First-principles data

Within DFT-PBEsol, fluorite-type Sn2Pt is found to have an atomic volume of 22.3 Å³/atom. In the lab, it shows a volume of 22.19 Å³/atom (diffraction).
CaP (#189) was studied in PET-MAD-S 1.6 (machine-learned potential), where its atomic volume equals 24.2 Å³/atom.
V3NbPt4 (#139) was studied in HSE12, where its atomic volume equals 14.4 Å³/atom.
MgZnPb2Br8 (C2/m) (-4.5% uniaxial strain along [010]) was studied in PET-MAD-S 1.6+D3(BJ) (machine-learned potential), where its atomic volume equals 29.6 Å³/atom.
Within r2SCAN+rVV10, MoZrS4 (#59) is found to have an atomic volume of 20.1 Å³/atom.
Within rVV10, GaYH6 (#166) (-1% (0001) biaxial strain) is found to have an atomic volume of 8.6 Å³/atom.
Within DFT (r2SCAN), CsCl-type InLa is found to have an atomic volume of 31.0 Å³/atom.
Within EAM (force field), Al5Ag (#47) is found to have an atomic volume of 16.7 Å³/atom.